| crystal | space group | case | method | remark | result | experiment |
|---|---|---|---|---|---|---|
| MoTiCN | R3m, No. 160 | constrained to the TiZrCN lattice | r²SCAN | - | calculated band gap 0.0 eV | - |
| Hf2Ge | I4/mcm | -1.6% biaxial strain in the (110) plane | EV93 | - | density of states within about 0.2 eV of the Fermi level 0.381 states/eV per atom | - |
| Se | Pm-3m | - | LDA | - | density of states within about 0.2 eV of the Fermi level 0.502 states/eV per atom; mean Fermi velocity 15.75 10⁵ m/s | - |
| MnAcTeO6 | P312, No. 149 | - | HSE03 | doubtful: the run may have ended in a false, metastable or unconverged electronic or spin state | largest spin moment on one atom 3.894 μB | - |
| Sr2AlNbO6 (strontium aluminum niobate) | P4/mmm, No. 123 | P4/mmm-ordered, unlike-pair fraction 67% | vdW-DF2 | doubtful: it includes the strain energy of another functional's geometry | energy relative to the Fm-3m order 39.30 meV/atom | - |
| C4H5N2O3P | P21/c, No. 14 | at 4 gigapascals | r²SCAN+D3(BJ) | doubtful | hole mass (harmonic mean over directions) 2.480 m_e | - |
| Al2In2NSb3 | Pmm2, No. 25 | - | MS1 | - | calculated band gap 0.0 eV | - |
| Si2H4O2SSe | Pc, No. 7 | at 3 gigapascals | r²SCAN+D3(BJ) | - | hole mass (harmonic mean over directions) 2.399 m_e | - |
| γ-GaSe | R3m | +2.4% uniaxial strain along [1-100], other dimensions held | PET-OMat-S+D3(BJ) (machine-learned potential) | - | energy relative to the unstrained cell 3.922 meV/atom; uniaxial stress, positive in tension 2.088 GPa | - |
| Co2ScK3O6 | Pnnm, No. 58 | - | PBE+U | - | volume 17 Å³ per atom | - |
| UNaS4 | R-3m, No. 166 | - | GGA-PBEsol | - | formation energy -0.9 eV per atom | - |
| ordered Zn0.4Hg0.6Te | I-4m2, No. 119 | - | TASK | - | hole mass (harmonic mean over directions) 0.126 m_e | - |
| CuPt-ordered GaP0.5As0.5 | - | at 1.5 gigapascals | GGA-PBEsol | - | volume 21 Å³ per atom | - |
| PtRuCaSi2 | I-4m2, No. 119 | - | r²SCAN+rVV10 | - | volume 17 Å³ per atom | - |
| ZrLiCsF6 | P312, No. 149 | biaxial ε∥ = +3%, (0001) plane | r²SCAN | - | volume 19 Å³ per atom | - |
| Cu2Pt3Co2 | R3m, No. 160 | - | PET-OMat-S (machine-learned potential) | - | elastic constant C44 61.67 GPa; Poisson's ratio (Hill average) 0.311; longitudinal speed of sound in a polycrystal 4.502 km/s; transverse speed of sound in a polycrystal 2.358 km/s; elastic Debye temperature 329.9 K | - |
| PtS2Cl6 | P-1, No. 2 | - | r²SCAN+D3(BJ) | - | lattice constant a 4.947 Å; lattice constant b 5.980 Å; lattice constant c 7.958 Å; density 3.511 g/cm³; mean distance to the nearest neighbour 2.114 Å; shortest distance from Pt to its first shell of neighbours 2.266 Å | a = 4.339, b = 6.821, c = 8.174 Å (on the paper's own axes) |
| Cr2MoVN4 | P3m1 | P3m1 order with 4% unlike pairs | r²SCAN | - | volume 9 Å³ per atom | - |
| CuBaSb | P63/mmc, No. 194 | biaxial ε∥ = +1%, (10-10) plane | GGA-PBEsol | - | energy relative to the unstrained cell 1.468 meV/atom; mean in-plane stress, positive in tension 0.877 GPa | - |
| C22H24S2 | P-1, No. 2 | at 3 gigapascals | GW (G0W0 from r²SCAN) | - | calculated smallest direct gap 4.133 eV | - |
| Na2HgF6 | Fm-3m | - | r²SCAN | - | volume 14 Å³ per atom | - |
| SnCo7 | Fm-3m, No. 225 | uniaxial strain ε = +0.8% along [110] | MACE-MPA-0 (machine-learned potential) | - | volume 12 Å³ per atom | - |
| ordered CdSe0.5Te0.5 | P3m1, No. 156 | - | HSE | - | volume 32 Å³ per atom | - |
| AlInCu2O4 | P2/m, No. 10 | at 3 gigapascals | GGA-PBEsol | - | calculated smallest direct gap 1.232 eV | - |
| AlGa2PAs2 | Imm2, No. 44 | - | GGA-PBEsol | without LO-TO splitting | highest zone-center phonon frequency 415 cm⁻¹ | - |
| cubic perovskite YbKF3 | Pm-3m, No. 221 | - | HSE | - | mean electron effective mass 0.53 electron masses | - |
| Pb5Ba3O8 | I4mm, No. 107 | - | rSCAN | - | hole mass (harmonic mean over directions) 1.891 m_e; median energy of the optical transitions 5.357 eV | - |
| C7H4NiO2S7 | C2/c, No. 15 | at 2 gigapascals | TASK | doubtful | hole mass (harmonic mean over directions) 4.550 m_e | - |
| SrB2O4 | Cccm | - | MACE-MPA-0 (machine-learned potential) | without LO-TO splitting | highest zone-center phonon frequency 1110 cm⁻¹ | - |
| Zr2NbCr3N6 | P3m1, No. 156 | constrained to the Cr3NbTi2N6 lattice | r²SCAN | - | net magnetic moment 0.4 μB per atom | - |
| PbFe7 | I4/mmm, No. 139 | - | PET-OMat-S (machine-learned potential) | without LO-TO splitting | highest zone-center phonon frequency 271 cm⁻¹ | - |
| ZrMgTe2 | P63/mmc, No. 194 | - | HSE | - | calculated band gap 0.5 eV | - |